InTlNa2Br4 (P2/m), P2/m atomic arrangement with 62% mixed pairs | PBEsol | cell volume per atom: 31 Å3/atom
Pb2SSe (P4/mmm) | r2SCAN | cell volume per atom: 28 Å3/atom
Cs3H2F (I4/mmm) | evGW0@r2SCAN (remark: doubtful: differences from other cells or methods may come from unequal k-meshes, smearings or other settings) | lowest photon energy hν with α ≥ 10 μm⁻¹: 5.357 eV
NiLaSb2 (P4/nmm) | r2SCAN | E_form: -0.9 eV/atom
Al4Ag5 (Immm) | HSE06 | calculated bandgap: 0.0 eV
Zn5MgSiO8 (Immm) | TM | me*: 0.26 m0
CB4Cl6O (R3m) | HSE06+BSE | electron–hole binding energy of the lowest direct excitonic state: 2.477 eV | first bright exciton energy EX: 3.569 eV | BSE refractive index at 589 nm: 1.823
beta-TiAl2O5 | LDA | hole eff. mass (directional harmonic avg.): 1.024 m0
Hg3MgS4 (R3m), ε_biax = +1.6% in the (0001) plane | HSE06 | calculated bandgap: 0.9 eV
ScCo5 (P6/mmm) | vdW-DF-C09 | net magnetization: 1.1 μ_B/atom
Cu2ThK2S4 (C2/m) | PBEsol | calculated lowest direct bandgap: 0.956 eV; vs measured: optical gap = 2.17 eV (at an unstated temperature, by optical spectroscopy)
Cr7Al (I4/mmm) | SevenNet-0 (machine-learned potential) | modulus of rigidity (Hill average): 26.66 GPa | E_VRH: 76.03 GPa | elastic stiffness coefficient c11: 245.3 GPa | elastic stiffness coefficient c12: 206.1 GPa | elastic stiffness coefficient c13: 142.2 GPa | elastic stiffness coefficient c33: 163.5 GPa
In3NaAs2Se2 (P-4m2) | PET-MAD-S 1.6 (machine-learned potential) | elastic stiffness coefficient c44: 8.98 GPa | VRH Poisson's ratio: 0.360 | longitudinal sound velocity vl (polycrystalline): 3.453 km s⁻¹ | polycrystalline transverse sound velocity: 1.614 km s⁻¹ | Debye characteristic temperature from elastic data: 175.1 K
Bi2S3 (P21/m) | r2SCAN+D4 | hole eff. mass (directional harmonic avg.): 0.708 m0 | median energy of optical transitions: 3.631 eV
Nb5Te2 (I4/mmm) | HSE06+D3(BJ) | E_form: -0.3 eV/atom
K4HgP2 (R-3m), +1% biaxial strain in the (11-20) plane | r2SCAN | cell volume per atom: 36 Å3/atom; vs measured: unstrained K4HgP2 (R-3m): volume = 35.78 Å³/atom (diffraction)
TlZn2Nb (P4/mmm) | r2SCAN | average DOS within approximately ±0.2 eV of the Fermi level: 0.224 states/eV per atom | average vF: 7.153 10⁵ m/s | modulus of rigidity (Hill average): 66.29 GPa | E_VRH: 168.3 GPa | elastic stiffness coefficient c11: 207.2 GPa | elastic stiffness coefficient c12: 97.09 GPa
PtRhScMg (F-43m) | PET-MAD-S 1.6 (machine-learned potential) | longitudinal sound velocity vl (polycrystalline): 4.377 km s⁻¹ | polycrystalline transverse sound velocity: 2.103 km s⁻¹ | Debye characteristic temperature from elastic data: 279.8 K
Fe3B (I-42m) | PET-OMat-S (machine-learned potential) | B0: 163 GPa
AlAg7 (I4/mmm) | vdW-DF (remark: doubtful: it includes the strain energy of another functional's geometry) | E_form: 0.0 eV/atom
V7Ta (I4/mmm), shear strain of +3% between the [001] and [100] directions | HSE12s+SOC | average DOS within approximately ±0.2 eV of the Fermi level: 1.362 states/eV per atom
SnCdCa (P63/mmc) | HSE06 | calculated bandgap: 0.0 eV
Ag5K7Sb4O16 (P2) | PBEsol | length of lattice vector a: 7.474 Å | lattice constant b: 7.146 Å | unit-cell edge length c: 9.182 Å | ρ_calc: 5.270 g/cc | average nearest-neighbor distance: 2.161 Å | β (conventional cell): 91.01 °
Ga2In3N2As3 (Cm) | MACE-MPA-0 (machine-learned potential) | modulus of rigidity (Hill average): 27.24 GPa | E_VRH: 71.80 GPa | VRH Poisson's ratio: 0.318 | empirically predicted hardness HV: 4.113 GPa | longitudinal sound velocity vl (polycrystalline): 4.174 km s⁻¹ | polycrystalline transverse sound velocity: 2.157 km s⁻¹
C13H11Br2N2Sb (Cm), +1.6% (001) biaxial strain, out-of-plane dimension fixed | r2SCAN (remark: doubtful) | hole eff. mass (directional harmonic avg.): 6.299 m0
Nb11W (Immm), at 5 GPa | r2SCAN | average DOS within approximately ±0.4 eV of the Fermi level: 1.244 states/eV per atom
TeAsI (C2/m) | vdW-DF | calculated bandgap: 0.6 eV
Nb4Ti (I4/m) | SCAN | calculated bandgap: 0.0 eV
GeH4 (I-43m), at a pressure of 1 GPa | rVV10 | calculated bandgap: 5.8 eV
Zn2Fe5Cr (I4/mmm) | r2SCAN (remark: doubtful: it relaxed to a cell whose proportions differ from the given one's by over 8%) | E_form: 0.1 eV/atom
CH7N7O4 (Pc), +1.2% biaxial strain in the (001) plane | r2SCAN+D3(BJ) | length of lattice vector a: 3.429 Å | lattice constant b: 7.368 Å | unit-cell edge length c: 13.62 Å | ρ_calc: 1.754 g/cc | average nearest-neighbor distance: 1.116 Å | minimum first-shell coordination distance d_min of H: 1.008 Å; vs measured: CH7N7O4 (Pc): a = 3.599 Å (single crystal, 293 K, single-crystal X-ray diffraction, on the paper's own axes)
Ag2Co5Ir (Amm2), +0.5% uniaxial deformation along [001] | r2SCAN | average DOS within approximately ±0.2 eV of the Fermi level: 0.695 states/eV per atom | spin polarization ratio near the Fermi energy: -64.16 % | largest atomic spin magnetic moment: 2.108 μB | strain-induced change in total energy: 0.145 meV atom⁻¹ | uniaxial normal stress (compression negative): 0.736 GPa